| Compound | Symmetry | lab value | Theory | Calculated E_gap [eV] |
|---|---|---|---|---|
| Ba₃NF₃ | Pm3̄m, no. 221 | - | HSE06 | 1.62 |
| CuRbO₂ | Cmcm, no. 63 | - | r²SCANh | 2.45 |
| cesium tetrafluoroarsenite | P2₁, no. 4 | - | PBE0 | 7.03 |
| Ti4Ga5Al | P4/m | - | r2SCAN | 0.00 |
| GaCdSbTe | R3m, no. 160 | - | HSE06 | 0.69 |
| hexagonal magnesium diboride | - | band gap = 0 eV (a metal, no gap) | PBEsol | 0.00 |
| AlGaMgSe₄ | I4̄, no. 82 | - | HSE06 | 3.27 |
| Mo₃B | Cmcm, no. 63 | - | r2SCAN | 0.00 |